Benchmark for Er2(SO4)3 (Pbcn)

### Density
| source | value | notes |
|---|---|---|
| HSE06 | 3.79 g/cm³ | calculated |
| experiment | 3.678 g/cm³ | orthorhombic |
| experiment | 3.64 g/cm³ | single crystal, measured density |
| experiment | 3.75 g/cm³ | orthorhombic, X-ray density |

### Volume
| source | value | notes |
|---|---|---|
| HSE06 | 16.04 Å³/atom | calculated |
| r2SCAN | 15.85 Å³/atom | calculated |
| experiment | 16.20 Å³/atom | diffraction |